First-principles data

KYAg10 [P6/mmm], -1.6% uniaxial strain along [1-100]; vdW-DF; D(E) averaged from about 0.4 eV below to about 0.4 eV above EF 0.408 states/eV per atom
monoclinic Mg2CdZnO4 [Pm, No. 6], +2% equibiaxial strain in (001), other strain components zero; PBE0@PBE; calculated VBM–CBM gap 3.43 eV
monoclinic AlB7N6P2 [Pm, No. 6], at p = 1 GPa; PBE+D3(BJ); D(E) averaged from about 0.4 eV below to about 0.4 eV above EF 0.118 states/eV per atom
hexagonal Ti3SeS2 [P-6m2, No. 187], uniaxial strain ∥ [0001]: +1%; GFN1-xTB (tight binding); V/N 16.5 Å^3/atom
rock-salt AgCl [Fm-3m]; PBE+SOC; calculated direct gap Eg,dir 3.141 eV [lab value: smallest direct gap = 5.15 eV]
orthorhombic Ba3ZrTi2O9 [Cmmm, No. 65], uniaxial strain ∥ [100]: +1.5%; MACE-MPA-0+D3(BJ) (machine-learned potential); V/N 13.7 Å^3/atom
Ba2SrZr2SnO9 [P3m1], +1% biaxial strain in the (0001) plane; DFT (PBE); strain along the (0001) plane normal -0.691 %
cubic potassium silicofluoride [Fm-3m, No. 225], biaxial ε∥ = +2%, (001) plane; B3LYP; calculated direct gap Eg,dir 9.425 eV [lab value: unstrained K2SiF6 (Fm-3m): optical gap = 9.6 eV (powder, 7.3 K, exciton peak in synchrotron VUV luminescence excitation spectrum)]
hexagonal SbIn2P3 [P-6m2, No. 187]; PET-OMAD-S (machine-learned potential); C44 27.60 GPa; νH 0.346; vL (polycrystal) 4.315 km s⁻¹; polycrystalline transverse sound velocity 2.092 km s⁻¹; ΘD (elastic) 253.2 K
Hf3SnSe4Te4, isolated sheet; HSE06 hybrid DFT (remark: doubtful: this k-mesh is coarse for a metal); vacuum work function 5.22 eV
Ca2ScNbO6 [Pmm2]; MACE-MPA-0 (machine-learned potential); incompressibility 83 GPa
tetragonal AlBN2 [P-4m2, No. 115], +2% equibiaxial strain in (100), other strain components zero; PBEsol+D3; effective mass of electrons 0.42 mₑ
tetragonal V3Fe3Co2 [P-4m2, No. 115], biaxial ε∥ = -0.5%, (001) plane; MACE-MPA-0 (machine-learned potential); V/N 11.9 Å^3/atom
trigonal GaAlAs2 [P3m1, No. 156], at p = 20 GPa; PET-OMAD-S+D3(BJ) (machine-learned potential); V/N 18.4 Å^3/atom
trigonal MgZn2Se3 [P3m1, No. 156], at p = 2 GPa; DFT (PBE); cell parameter a 4.062 Å; length of lattice vector c 9.992 Å; density ρ 4.559 g cm⁻³; ⟨dNN⟩ 2.470 Å; mean bond length between the Se site and its 4 nearest neighbours 2.491 Å
cubic lithium cesium molybdate; SevenNet-l3i5 (machine-learned potential); vL (polycrystal) 3.836 km s⁻¹; polycrystalline transverse sound velocity 1.862 km s⁻¹; ΘD (elastic) 220.6 K